DFT results

1. CdGeAs2 in P-4m2, on the lattice of ZnGeAs2: WC computed bandgap energy 0.00 eV; vs measured: unstrained CdGeAs2 (I-42d): band gap 0.57 eV
2. Mo2Ge3 in C2/m: RPA@r2SCAN formation energy from the elements 0.03 eV per atom
3. Mg2SnTe4 in I-42m: optPBE-vdW lowest optical phonon frequency at Γ (imaginary shown as negative) 49.19 cm-1
4. C3H20N4O10 in Fmm2: rVV10 mean atomic volume 8.0 Å^3/atom; vs measured: volume 8.10 Å³/atom (diffraction)
5. PbHg2ZnS4 in R3m: r2SCAN meta-GGA hole effective mass mh* harmonically averaged over directions 0.371 m_e
6. Cs2PF6 in Fm-3m: SevenNet-0 (machine-learned potential) lowest optical phonon frequency at Γ (imaginary shown as negative) -33.59 cm-1
7. HfSiGe2O8 in C2/m, ordering with C2/m symmetry, 67% of pairs unlike: MACE-MPA-0 (machine-learned potential) mean atomic volume 9.9 Å^3/atom
8. NaBiZr2O6 in C2/m: HSE06 hybrid DFT average electron effective mass 1.46 m_e
9. NiAgAl4 in P3m1: r2SCAN meta-GGA formation energy from the elements -0.15 eV per atom
10. Mg3ZnGe2Si2O12 in P1: r2SCAN meta-GGA average electron effective mass 0.42 m_e
11. Hf5P4 in I4/m: r2SCAN meta-GGA formation energy from the elements -1.08 eV per atom
12. CsSnI3 in Cmcm: GW (G0W0@r2SCAN) computed Eg (direct) 3.023 eV
13. NaTaI6 in C2/m, (010) in-plane biaxial strain of -2%: HSE06+D3 computed Eg (direct) 1.794 eV, E_strained − E_unstrained 2.722 meV per atom, average in-plane stress (tensile positive) -0.534 GPa
14. Li2PdAl in F-43m: DFT-LDA bulk modulus B 78 GPa
15. Fe2Co2Cu5Au3 in Cm, (001) in-plane biaxial strain of -1.5%: HSE12s magnetization M 0.94 μB per atom
16. CuIn4AlO8 in F-43m: r2SCAN meta-GGA formation energy from the elements -1.80 eV per atom